{"compound": "Ba2SnTiO6", "space_group": "P4/mmm", "method": "PBEsol", "remark": "without LO-TO splitting", "top zone-centre optical mode [cm⁻¹]": 687}
{"compound": "Ni2SeS", "space_group": "P-6m2", "method": "MACE-MPA-0 (machine-learned potential)", "remark": "without LO-TO splitting", "top zone-centre optical mode [cm⁻¹]": 214}
{"compound": "cuprite (cuprous oxide)", "experiment": "highest zone-centre phonon 605 cm⁻¹ (cuprite, single crystal, infrared reflectance with Kramers-Kronig transformation)", "method": "PET-OMat-S (machine-learned potential)", "remark": "without LO-TO splitting", "top zone-centre optical mode [cm⁻¹]": 618}
{"compound": "KYAg8", "space_group": "C2/m", "method": "PBE", "remark": "without LO-TO splitting", "top zone-centre optical mode [cm⁻¹]": 167}
{"compound": "MoRu", "space_group": "P-6m2", "system": "at 5 GPa", "method": "PET-OMat-S (machine-learned potential)", "remark": "without LO-TO splitting", "top zone-centre optical mode [cm⁻¹]": 186}
{"compound": "K3ErI6", "space_group": "Fm-3m", "method": "PET-OMat-S (machine-learned potential)", "remark": "without LO-TO splitting", "top zone-centre optical mode [cm⁻¹]": 137}
{"compound": "CaGa2", "space_group": "Fd-3m", "method": "r²SCAN", "remark": "without LO-TO splitting", "top zone-centre optical mode [cm⁻¹]": 217}
{"compound": "CaH2", "space_group": "P42/mnm", "system": "at 16 GPa", "method": "PBEsol", "remark": "without LO-TO splitting", "top zone-centre optical mode [cm⁻¹]": 1585}
{"compound": "cubic rubidium hexafluorosilicate", "space_group": "Fm-3m", "system": "+1% uniaxial strain along [001]", "experiment": "unstrained Rb2SiF6 (Fm-3m): highest zone-centre phonon 732 cm⁻¹ (powder, infrared absorption in Nujol mull)", "method": "PBE", "remark": "without LO-TO splitting", "top zone-centre optical mode [cm⁻¹]": 686}
{"compound": "cubic silver oxide", "experiment": "highest zone-centre phonon 540 cm⁻¹ (powder, 300 K, far-infrared absorption)", "method": "PBEsol", "remark": "without LO-TO splitting", "top zone-centre optical mode [cm⁻¹]": 566}
{"compound": "Rb2Ca2AsSb", "space_group": "P4mm", "method": "MACE-MPA-0 (machine-learned potential)", "remark": "without LO-TO splitting", "top zone-centre optical mode [cm⁻¹]": 189}
{"compound": "Ga3AsSb2", "space_group": "I-4m2", "system": "-1.2% uniaxial strain along [001]", "method": "MACE-MPA-0+D3(BJ) (machine-learned potential)", "remark": "without LO-TO splitting", "top zone-centre optical mode [cm⁻¹]": 236}
{"compound": "CsVBr3", "space_group": "P63/mmc", "system": "+3% biaxial strain in the (10-10) plane", "method": "SevenNet-l3i5 (machine-learned potential)", "remark": "not the ground state; without LO-TO splitting", "top zone-centre optical mode [cm⁻¹]": 211}
{"compound": "Ba2ZrPbO6", "space_group": "I4/m", "system": "-0.8% biaxial strain in the (001) plane", "method": "PBEsol", "remark": "without LO-TO splitting", "top zone-centre optical mode [cm⁻¹]": 728}
{"compound": "La2PbHfO6", "space_group": "R-3", "method": "SevenNet-l3i5 (machine-learned potential)", "remark": "without LO-TO splitting", "top zone-centre optical mode [cm⁻¹]": 623}
{"compound": "InAlN2", "space_group": "P3m1", "method": "PBE", "remark": "without LO-TO splitting", "top zone-centre optical mode [cm⁻¹]": 740}
{"compound": "titanium dioxide (anatase)", "experiment": "highest zone-centre phonon 639 cm⁻¹ (anatase, powder, Raman)", "method": "Buckingham (force field)", "remark": "without LO-TO splitting", "top zone-centre optical mode [cm⁻¹]": 825}
{"compound": "HfTaTi2Si4", "space_group": "Pmm2", "method": "PET-OMat-S (machine-learned potential)", "remark": "without LO-TO splitting", "top zone-centre optical mode [cm⁻¹]": 383}
{"compound": "R8 Si", "space_group": "R-3", "system": "+1% biaxial strain in the (0001) plane", "experiment": "unstrained Si (diamond, Fd-3m): highest zone-centre phonon 15.56 THz (Raman spectroscopy)", "method": "spline MEAM (force field)", "remark": "doubtful: this method may have relaxed the cell to another structure than the given one; without LO-TO splitting", "top zone-centre optical mode [cm⁻¹]": 549}
{"compound": "Sr2NbSnO6", "space_group": "P4/m", "method": "MACE-MPA-0 (machine-learned potential)", "remark": "without LO-TO splitting", "top zone-centre optical mode [cm⁻¹]": 553}
{"compound": "Li3As (lithium arsenide)", "space_group": "P6/mmm", "method": "SevenNet-0 (machine-learned potential)", "remark": "without LO-TO splitting", "top zone-centre optical mode [cm⁻¹]": 451}
{"compound": "MgZn3O4", "space_group": "Amm2", "system": "-2.4% uniaxial strain along [010]", "method": "PBEsol", "remark": "without LO-TO splitting", "top zone-centre optical mode [cm⁻¹]": 550}
{"compound": "HgAlInTe2Se2", "space_group": "C2", "method": "PBE", "remark": "without LO-TO splitting", "top zone-centre optical mode [cm⁻¹]": 324}
{"compound": "Te2MoO9", "space_group": "Cmmm", "method": "SevenNet-l3i5 (machine-learned potential)", "remark": "without LO-TO splitting", "top zone-centre optical mode [cm⁻¹]": 874}
{"compound": "ZrTiO4", "space_group": "Cmmm", "system": "+1.5% uniaxial strain along [001], other dimensions held", "experiment": "unstrained ZrTiO4 (alloy, Pbcn): highest zone-centre phonon 799 cm⁻¹ (Raman spectroscopy)", "method": "PBE", "remark": "without LO-TO splitting", "top zone-centre optical mode [cm⁻¹]": 747}
{"compound": "LaIr3Ge2", "space_group": "P6/mmm", "system": "+3% uniaxial strain along [1-100], other dimensions held", "method": "PBEsol", "remark": "without LO-TO splitting", "top zone-centre optical mode [cm⁻¹]": 260}
{"compound": "CaMnBi2", "space_group": "I-4m2", "method": "PET-OMat-S (machine-learned potential)", "remark": "without LO-TO splitting", "top zone-centre optical mode [cm⁻¹]": 170}
{"compound": "rock-salt gallium nitride", "space_group": "Fm-3m", "experiment": "GaN (F-43m): highest zone-centre phonon 552 cm⁻¹", "method": "LDA", "remark": "without LO-TO splitting", "top zone-centre optical mode [cm⁻¹]": 261}
{"compound": "TlGaPAs", "space_group": "P3m1", "method": "PET-OMat-S (machine-learned potential)", "remark": "without LO-TO splitting", "top zone-centre optical mode [cm⁻¹]": 283}
{"compound": "Ba2GaTaO6", "space_group": "P4/mmm", "method": "PBE", "remark": "without LO-TO splitting", "top zone-centre optical mode [cm⁻¹]": 684}
{"compound": "anatase hafnium oxide", "space_group": "I41/amd", "system": "+1% biaxial strain in the (001) plane", "experiment": "unstrained HfO2 (monoclinic, P21/c): highest zone-centre phonon 774 cm⁻¹ (highest Raman-active mode, Raman spectroscopy)", "method": "PBEsol", "remark": "without LO-TO splitting", "top zone-centre optical mode [cm⁻¹]": 631}
{"compound": "ZrTi2Nb2N5", "space_group": "R3m", "method": "PET-MAD-S 1.6 (machine-learned potential)", "remark": "without LO-TO splitting", "top zone-centre optical mode [cm⁻¹]": 557}